crystal & symmetry & system & functional & remark & result & observed \\
\hline
xenotime thulium phosphate & - & - & MS2 & - & formation energy -3.1 eV per atom & formation enthalpy -1965 kJ/mol (powder, 298.15 K, oxide-melt solution calorimetry) \\
EuIrGe3 & I4mm & - & r2SCAN+rVV10 & - & cohesive energy 5.09 eV per atom & - \\
VMg$_2$BiO$_6$ & Pnma, no. 62 & - & RPBE & - & static dielectric constant 12 & - \\
pyrite-type rhodium diselenide & Pa-3, no. 205 & - & vdW-DF2 & - & lattice constant a 6.330 Å & a = 6.002 Å (pyrite) \\
Mo$_5$Ge$_3$ & P6$_3$/mcm, no. 193 & - & DFT (r2SCAN) & - & lattice constant a 7.419 Å; lattice constant c 5.108 Å & - \\
Ce3Pd3Bi4 & I-43d & - & optB88-vdW & - & longitudinal speed of sound 3.44 km/s; transverse speed of sound 1.78 km/s; Debye temperature 201 K & - \\
chalcopyrite CuGaSe2 & I-42d & - & rVV10 & - & volume 23 Å³ per atom & volume 21.76 Å³/atom (293 K, diffraction) \\
parascandolaite (potassium magnesium fluoride) & - & - & DFT (LDA) & without LO-TO splitting & highest zone-center phonon 513 cm⁻¹ & highest zone-centre phonon 456.7 cm⁻¹ (single crystal, infrared reflectivity at room temperature) \\
trirutile cobalt antimonate & - & - & DFT (LDA) & - & volume 11 Å³ per atom & volume 11.14 Å³/atom (diffraction) \\
Na3MoO4Cl & P4/nmm & - & vdW-DF3-opt2 & - & computed least direct gap 4.29 eV & - \\
trimanganese silicide & Fm-3m, no. 225 & - & SCAN & - & magnetic moment 0.2 μB per atom & - \\
AgTlTe$_2$ & I-4m2, no. 119 & - & DFT-PBE & - & volume 30 Å³ per atom & volume 29.23 Å³/atom (diffraction) \\
Bi$_4$Pb$_7$Se$_{13}$ & C2/m, no. 12 & on the r2SCAN+rVV10 structure & G₀W₀@r2SCAN & - & computed band gap 1.0 eV & band gap 0.29 eV (monoclinic) \\
cubic barium stannate & Pm-3m, no. 221 & - & revPBE+D3 & - & isotropic shear modulus 92.6 GPa; isotropic Young's modulus 227 GPa; isotropic Poisson's ratio 0.225; elastic constant C11 262 GPa; elastic constant C12 75.2 GPa; elastic constant C13 75.2 GPa & shear modulus 99.9 GPa (cubic, ceramic), Young's modulus 244 GPa (powder, ultrasonic pulse-echo), Poisson's ratio 0.22 (cubic, ceramic) \\
rock salt magnesium sulfide & Fm-3m, no. 225 & - & r2SCAN0 & - & volume 17 Å³ per atom & volume 17.61 Å³/atom (diffraction) \\
Tl4Ta2S11 & P-1 & - & r2SCAN+D3 & - & formation energy -0.7 eV per atom & - \\